{"compound": "NaBiS2 (sodium bismuth sulfide)", "space_group": "No. 166", "system": "(11-20) face, 8.0 Å thick film", "experiment": "NaBiS2 (alloy, Fm-3m): band gap 1.4 eV (nanostructure, optical absorption)", "method": "HSE06@PBE", "calculated smallest direct gap [eV]": 2.667}
{"compound": "InS (indium monosulfide)", "space_group": "No. 194", "experiment": "InS (β, orthorhombic): smallest direct gap 2.58 eV", "method": "HSE06", "calculated smallest direct gap [eV]": 1.693}
{"compound": "InSe", "space_group": "R3m", "system": "sheet, 3 layers", "experiment": "bulk InSe (rhombohedral, R3m): smallest direct gap 1.35 eV", "method": "PBE0@PBE", "calculated smallest direct gap [eV]": 2.007}
{"compound": "hexagonal Na3Bi", "space_group": "P63/mmc", "system": "(0001) surface, 14.4 Å film", "experiment": "Na3Bi (bilayer (two triple layers), (001) oriented, P63/mmc): band gap 0.41 eV (few layers, film, 2 layers, 5 K, scanning tunnelling spectroscopy)", "method": "HSE06", "calculated smallest direct gap [eV]": 0.455}
{"compound": "rock-salt lithium chloride", "system": "(001) face, 7.6 Å thick film", "experiment": "bulk LiCl (rock-salt, Fm-3m): band gap 9.5 eV (approximate)", "method": "PBEsol", "calculated smallest direct gap [eV]": 5.909}
{"compound": "zinc-blende boron phosphide", "system": "(110) face, 7.9 Å thick film", "experiment": "BP (F-43m): smallest direct gap 4.25 eV (film, photo- and electroreflectance)", "method": "LDA", "calculated smallest direct gap [eV]": 1.000}
{"compound": "Ge3SSeTe", "space_group": "No. 8", "method": "LAK", "calculated smallest direct gap [eV]": 0.853}
{"compound": "Cs3HBr2", "space_group": "No. 187", "system": "(11-20) face, 7.3 Å thick film", "method": "HSE06@PBE", "calculated smallest direct gap [eV]": 3.107}